{"formula": "As2 Fe1 Mo1", "sg": "Pnma, no. 62", "xc": "r²SCAN", "average volume per atom [Å^3/atom]": 15.4}
{"formula": "Cs2BaZn4Ga4Sb8O32", "sg": "P2", "xc": "HSE06", "computed VBM–CBM gap [eV]": 3.50}
{"formula": "C1 N1 V6", "sg": "P-1, no. 2", "xc": "PBEsol", "incompressibility [GPa]": 237}
{"formula": "GeSe", "sg": "Ama2", "xc": "r2SCAN+D4", "average volume per atom [Å^3/atom]": 24.3, "expt.": "GeSe (Pnma): volume = 22.57 Å³/atom (diffraction)"}
{"formula": "Nd3Os4Ge13", "sg": "Pm-3n", "xc": "r²SCAN", "enthalpy of formation [eV atom⁻¹]": -0.32}
{"formula": "Ba1 Be4 N4 Sr1", "sg": "P4/mbm, no. 127", "xc": "HSE06", "computed E_g (direct) [eV]": 2.61, "computed energy gap including spin-orbit interaction [eV]": 2.60}
{"formula": "Zn2TiSnN4", "sg": "Pmn21", "case": "(010) surface", "xc": "r2SCAN+rVV10", "surface energy per unit area [J m⁻²]": 1.21}
{"formula": "LuRh", "sg": "Pm-3m", "xc": "r²SCAN", "spin polarization of the current (negative for minority spin) [%]": 0.00, "smallest principal plasma frequency [eV]": 4.98, "max. eigenvalue of the ω_p tensor [eV]": 4.98, "resistivity–MFP product [10⁻¹⁶ Ω m²]": 15.0, "resistivity × electron MFP, best axis [10⁻¹⁶ Ω m²]": 15.0, "ρλ along the worst axis [10⁻¹⁶ Ω m²]": 15.0}
{"formula": "Nb3 O6 Y1", "sg": "P-62m, no. 189", "xc": "HSE06", "computed VBM–CBM gap [eV]": 1.92}
{"formula": "PbMoO4", "sg": "I41/amd", "xc": "r²SCAN", "crystallographic density D_x [g cm⁻³]": 5.93, "energy relative to competing phases [meV/atom]": 43, "cohesive energy E_c [eV atom⁻¹]": 5.23, "expt.": "PbMoO4 (I41/a): density = 6.92 g/cm³ (293 K)"}
{"formula": "Cu1 Rh2 S2 Se2", "sg": "F-43m, no. 216", "xc": "r²SCAN", "average volume per atom [Å^3/atom]": 18.2}
{"formula": "Cu3 Hf1 O12 Ta3", "sg": "R-3, no. 148", "xc": "r²SCAN", "remark": "the magnetic order is undecided", "largest atom-resolved magnetic moment [μ_B]": 0.50, "energy advantage of parallel spin alignment over the best alternative arrangement [meV per magnetic atom]": 2}
{"formula": "Bi2 La2 Ni1 O24 Sr4 Ta4 Zn3", "sg": "P-1, no. 2", "xc": "r²SCAN", "enthalpy of formation [eV atom⁻¹]": -2.74}
{"formula": "Ga2 Pt3 Si4", "sg": "I4/mmm, no. 139", "xc": "r²SCAN", "incompressibility [GPa]": 156}
{"formula": "cadmium tin arsenide", "sg": "Pbam, no. 55", "xc": "PBEsol", "modulus of elasticity in shear [GPa]": 16, "modulus of elasticity in tension [GPa]": 38, "expt.": "CdSnAs2 (I-42d): Young's modulus = 75.3 GPa"}
{"formula": "Au1 Cu16 La7 O32", "sg": "P1, no. 1", "xc": "r2SCAN+U", "average volume per atom [Å^3/atom]": 11.9}
{"formula": "(11-20) Al3 Si17 Sr4 Zn3 surface", "sg": "R3c, no. 161", "xc": "r²SCAN", "surface energy per unit area [J m⁻²]": 0.82}
{"formula": "Cs6ZnAs2Te", "sg": "R-3m", "case": "(0001) surface", "xc": "r2SCAN+rVV10", "semilocal IP [eV]": 2.20, "semi-local DFT electron affinity (EA) [eV]": 1.05}
{"formula": "Mg3 O4 Zn1", "sg": "I4/mmm, no. 139", "xc": "DD-r2SCANH with spin-orbit coupling", "DD-r2SCANH minimum direct gap minus fundamental gap [eV]": 1.06}
{"formula": "Fe1 N2 Ti1", "sg": "Pmma, no. 51", "xc": "r²SCAN", "modulus of elasticity in shear [GPa]": 71, "modulus of elasticity in tension [GPa]": 190}
{"formula": "Cs1 Cu1 Se3 Zr1", "sg": "Cmcm, no. 63", "xc": "r2SCAN+rVV10", "modulus of elasticity in shear [GPa]": 26, "modulus of elasticity in tension [GPa]": 65}
{"formula": "LaHf2NbN4", "sg": "R-3m", "xc": "PBEsol", "average volume per atom [Å^3/atom]": 12.4}
{"formula": "Co4Ge", "sg": "R-3m", "xc": "r²SCAN", "largest atom-resolved magnetic moment [μ_B]": 1.94, "net magnetization [T]": 1.40, "magnitude of the spin polarization at the Fermi level [%]": 60, "energy advantage of parallel spin alignment over the best alternative arrangement [meV per magnetic atom]": 72}
{"formula": "CaTi4SiN3", "sg": "Cmcm", "xc": "r²SCAN", "magnetic moment [μB/atom]": 0.00}
{"formula": "In1 Li1 N1", "sg": "P-3m1, no. 164", "xc": "r²SCAN", "average volume per atom [Å^3/atom]": 13.2}
{"formula": "Co2 Ge2 La1", "sg": "I4/mmm, no. 139", "xc": "PBEsol", "magnetic moment [μB/atom]": 0.00}
{"formula": "HfFeSb", "sg": "F-43m", "case": "compare: mixture", "xc": "LDA", "V_0 (LDA) [Å^3/atom]": 17.85, "LDA-calculated formation enthalpy ΔH_f at 0 K [eV atom⁻¹]": -0.428, "maximum local magnetic moment (LDA) [μ_B]": 0.72}
{"formula": "Cl3 Cs1 Hg1", "sg": "P32, no. 145", "xc": "r2SCAN+rVV10", "enthalpy of formation [eV atom⁻¹]": -1.50}
{"formula": "Cu4HfTe4", "sg": "I-42m", "xc": "DD-r2SCANH with spin-orbit coupling", "computed VBM–CBM gap [eV]": 1.86}
{"formula": "Ag3 Ga3 O12 W2", "sg": "Ia-3d, no. 230", "xc": "r²SCAN", "enthalpy of formation [eV atom⁻¹]": -1.68}
{"formula": "Sr3SiN3", "sg": "R-3", "xc": "r²SCAN", "incompressibility [GPa]": 74}
{"formula": "Hf2 N2 Te1", "sg": "Immm, no. 71", "xc": "r²SCAN", "incompressibility [GPa]": 124}